First-principles data

Task: estimate the r2SCAN+U result for ZnFe₄SiO₈ (Imm2).
Answer: G 56 GPa and tensile modulus 152 GPa

Q: What does r2SCAN+U give for Cr₅VO₁₀ (P1̄)?
A: The volume per atom is 10 Å³ per atom.

Task: estimate the DFT-r2SCAN result for BaAcGe₃ (I4̄2d).
Answer: net magnetization 0.0 μ_B/atom

Task: estimate the r2SCAN+rVV10 result for CoRhBi₂ (P3̄m1).
Answer: volume per atom 21 Å³ per atom

Task: estimate the DFT-HSE06 result for cristobalite-type BAsO₄ (I4̄).
Answer: theoretical VBM–CBM gap 6.9 eV

Q: What does the learned potential PET-MAD, at its own relaxed structure and not DFT's give for Hf₃Ge₅As₆ (P2₁/m)?
A: The volume V after geometry optimisation with a machine-learned force field is 20.14 Å³ per atom, the formation energy ΔEf with structures relaxed and evaluated by a machine-learned interatomic potential is -0.357 eV atom⁻¹ and the energy relative to competing phases from a machine-learning potential at its own optimized geometries is 168 meV/atom.

Task: estimate the r2SCAN+rVV10 result for K₂SiC₂₃N(PF₆)F₆ (Pm).
Answer: net magnetization 0.0 μ_B/atom

Q: What does DFT-r2SCAN give for LiPbNdIrO₆ (Pc)?
A: The formation energy from the elements is -1.9 eV atom⁻¹.

Q: What does DFT-r2SCAN give for BC3N (P3m1)?
A: The maximum atomic magnetic moment μ_max is 0.23 μB, the magnetization is 0.01 T, the magnitude of the spin polarisation P at the Fermi energy is 78 % and the energy by which FM order is favored over the best competing order is 25.7 meV per magnetic atom.

Q: What does DFT-r2SCAN give for Mn₃Ge₂Sb₈ (R3̄)?
A: The net magnetization is 0.8 μ_B/atom.

Task: estimate the DFT-r2SCAN result for La7B (P21/c).
Answer: volume per atom 34 Å³ per atom

Task: estimate the DFT-r2SCAN result for SrFe5Ni4Si4 (I4/mcm).
Answer: density 6.48 g/cm3, energy relative to competing phases 91 meV/atom, crystal binding energy relative to isolated atoms 4.77 eV atom⁻¹ and electronic density of states at the Fermi level N(EF) 0.56 per eV per atom

Task: estimate the DFT-r2SCAN result for Co₃NiAlSi₃(123) surface (P1) (spin-paired calculation).
Answer: specific surface energy 2.1 J/m^2

Q: What does DFT-r2SCAN give for PdB (Pnma)?
A: The formation energy from the elements is 0.0 eV atom⁻¹.

Q: What does r2SCAN+rVV10 give for Er₂TiS₅ (C2/c)?
A: The volume per atom is 20 Å³ per atom.

Q: What does PBEsol+DMFT at 600 K with a fixed double counting give for Li₂V₃AlC₂₈S₈ (R3̄) (double counting: fixed, bands: pbesol, kelvin: 600)?
A: The smaller of the magnetic-ion shares of the valence and conduction band edge states in DMFT, taken as 0 when no gap exists or a wide band sets it is 0.00 %.

Task: estimate the DFT-HSE06 result for Rb₇InGe₈Te₁₂ (R3).
Answer: theoretical smallest direct band-gap energy Eg,dir 1.97 eV and theoretical electronic band gap Eg with SOC included 1.85 eV

Task: estimate the DFT-r2SCAN result for V2CoRuGeAs (P21/m).
Answer: bulk modulus B 174 GPa

Q: What does r2SCAN+U+rVV10 give for Bi₂FePdO₆ (Pc)?
A: The net magnetization is 0.0 μ_B/atom.

Q: What does DD-r2SCANH with spin-orbit coupling give for γ-CsPbI₃?
A: The Eg^dir − Eg (DD-r2SCANH) is 0.00 eV.

Task: estimate the r2SCAN+rVV10 result for Ga₂Sn₂O₃ (C2/m).
Answer: net magnetization 0.0 μ_B/atom

Task: estimate the PET-MAD, harmonic, on a structure that the potential relaxed and DFT didn't result for Ru₃Au₅ (Pmmn).
Answer: lowest Γ-point optical phonon frequency from a machine-learned potential (negative if imaginary) 3 cm^-1, highest zone-centre mode wavenumber from an ML force field neglecting LO/TO splitting 230 cm^-1, MLIP-predicted frequency of the softest cell-doubling mode (negative for an unstable mode) 1 cm^-1, MLIP minimum phonon frequency ω_min (negative if imaginary, otherwise 0) 0 cm^-1, phonon ω_max (MLIP) 260 cm^-1 and average phonon frequency from a machine-learning interatomic potential 119 cm^-1

Q: What does DFT-r2SCAN give for Sr₂MgIn₂N₄ (P4/mmm)?
A: The net magnetization is 0.0 μ_B/atom.

Q: What does r2SCAN+rVV10 give for Ag₃Zn (Fm3̄m) (spin-paired calculation)?
A: The density is 9.97 g/cm3, the crystal binding energy relative to isolated atoms is 2.78 eV atom⁻¹ and the electronic density of states at the Fermi level N(EF) is 0.27 per eV per atom.

Task: estimate the G₀W₀@HSE06 result for ZnTe (P4₂/mnm).
Answer: smallest direct quasiparticle gap from G0W0 on top of HSE06 2.89 eV and minimum direct gap minus fundamental gap (G0W0 on HSE06) 0.00 eV
In the lab, ZnTe (F-43m) shows a band gap of 2.26 eV.

Q: What does r2SCAN+U give for MgFeIn₄O₈ (P222₁)?
A: The volume per atom is 13 Å³ per atom.

Task: estimate the DFT-r2SCAN result for NaPdZn (Amm2).
Answer: formation energy from the elements -0.3 eV atom⁻¹

Q: What does DFT-r2SCAN give for Zr6AlGe (Cm)?
A: The density is 6.37 g/cm3, the energy relative to competing phases is 35 meV/atom, the crystal binding energy relative to isolated atoms is 5.62 eV atom⁻¹ and the electronic density of states at the Fermi level N(EF) is 0.59 per eV per atom.

Task: estimate the r2SCAN+rVV10 result for Sc₂SnSiSe₆ (C2/c).
Answer: density 4.35 g/cm3, energy relative to competing phases 16 meV/atom and crystal binding energy relative to isolated atoms 4.51 eV atom⁻¹

Task: estimate the DFT-r2SCAN result for Co₄Ni₈Zn₃Ga (P4/mmm).
Answer: net magnetization 0.6 μ_B/atom

Task: estimate the optB86b-vdW result for ordered In₀.₅Al₀.₅Se (I4/mcm).
Answer: net magnetization 0.0 μ_B/atom

Q: What does r2SCAN+rVV10 give for chalcopyrite ZnSnN₂(110) surface (I4̄2d)?
A: The IP is 5.6 eV.